Calculated properties

ScSbNi₂O₆ (R3) | r2SCAN (remark: not the ground state; without LO-TO splitting) | highest-frequency Γ mode without LO–TO splitting 704 cm⁻¹ [experiment: highest zone-centre phonon 723 cm⁻¹ (polycrystal, unpolarised Raman)]
BaSrCaFeSe6 (F-43m) | optB88-vdW+SOC | calculated band-gap energy 0.00 eV
La₆As₂Se₃S (C2) | PBEsol (remark: without LO-TO splitting) | highest-frequency Γ mode without LO–TO splitting 230 cm⁻¹
Ca₂Pd (I4/mcm) | HSE06 | N(E) within ~0.2 eV of EF 0.440 states/eV per atom
Li₂GeSe₃ (Cc) | HISS | calculated band-gap energy 3.14 eV
ZnSnTe₂ (R3̄m) | PBEsol | N(E) within ~0.2 eV of EF 0.216 states/eV per atom
HfTiZnIn (P4mm) | HSE06 (remark: without LO-TO splitting) | highest-frequency Γ mode without LO–TO splitting 218 cm⁻¹
Ti₂TaMo₃ (Cmm2) | LDA (remark: doubtful: it includes the strain energy of another functional's geometry) | formation energy per atom -0.04 eV per atom
AgAlGeSe₂S₂ (C2) | r2SCAN | crystallographic density Dx 4.284 g/cm³ | nearest-neighbor distance averaged over all atoms 2.328 Å | cell length a 8.050 Å | cell length b 10.07 Å | unit cell dimension c 5.652 Å | interaxial angle β in the conventional cell 133.4 deg
CaAl₂O₄ (monocalcium aluminate) (Fd3̄m) | r²SCAN+D3(BJ) (remark: without LO-TO splitting) | highest-frequency Γ mode without LO–TO splitting 787 cm⁻¹
rhombohedral LaFeO3 (R-3c), +2.4% biaxial strain in the (0001) plane | sX-LDA | maximum local spin moment 4.517 μ_B [experiment: unstrained LaFeO3 (Pnma): ordered moment 4.6 μB (for Fe)]
GaAl₄P₂N₃ (C2) | PBEsol | volume per atom 13.8 Å^3/atom
Sn₂CSi₅ (P4̄2m) | PBEsol | formation energy per atom 0.36 eV per atom
AlLa (Pm3̄m) | BEEF-vdW | calculated band-gap energy 0.00 eV [experiment: AlLa (Cmcm): band gap 0 eV (a metal, no gap)]
LuSbSe (I4/mmm), constrained to the ScSbSe lattice | r2SCAN (remark: without LO-TO splitting) | highest-frequency Γ mode without LO–TO splitting 187 cm⁻¹
RbKNaSb (F4̄3m) | SCAN+rVV10 | formation energy per atom -0.50 eV per atom
NbRu₅Si₄ (P4/mmm) | r2SCAN | minimum optical phonon frequency ω_min at the Γ point (imaginary modes negative) 28.97 cm⁻¹
Cu₂TiCl₆ (R3), constrained to the Cu₂SnCl₆ lattice | HSE06+D3(BJ) | calculated band-gap energy 2.09 eV
LaAgOSe (P4/nmm), -2% uniaxial strain along [001] | PBEsol (remark: doubtful) | low-frequency dielectric constant 21.7
SiSe₂ (silicon diselenide) (I4̄2d), under 3 GPa | r2SCAN | volume per atom 23.9 Å^3/atom [experiment: SiSe2 (Ibam) at ambient pressure: volume 28.25 Å³/atom (diffraction)]
Co₅IrNi₃ (P31m) | r²SCAN+rVV10 | formation energy per atom 0.01 eV per atom
CrSi₂ (chromium disilicide) (P4/mmm) | PBEsol (remark: not the ground state) | single-crystal elastic constant C12 113.2 GPa | single-crystal elastic constant C13 125.1 GPa | single-crystal elastic constant C33 272.7 GPa | single-crystal elastic constant C44 117.7 GPa | maximum local spin moment 1.390 μ_B | Poisson's ratio (Hill) 0.275 [experiment: CrSi2 (P6222): Poisson's ratio 0.18]
RbSrBi (P4/nmm) | r2SCAN | electron effective mass 0.19 m_0
BaMnZnF₆ (P312) | HSE06 | net spin moment 0.56 Bohr magnetons per atom